Computed values

When HfCrN (P4/nmm) (-1% uniaxial strain along [001]) is calculated with PET-OMAD-S (machine-learned potential), the cell volume per atom is 11.5 Å³ per atom. When BiNbO4 (P-1) is measured, the volume is 13.55 Å³/atom (diffraction). When bismuth orthoniobate (BiNbO4) (Cmcm) is calculated with r²SCAN, the cell volume per atom is 17.5 Å³ per atom. We ran HSE06 on HfZrO4 (Cmmm) and found that its cell volume per atom is 12.6 Å³ per atom. When fcc argon is calculated with LDA, the cell volume per atom is 30.0 Å³ per atom.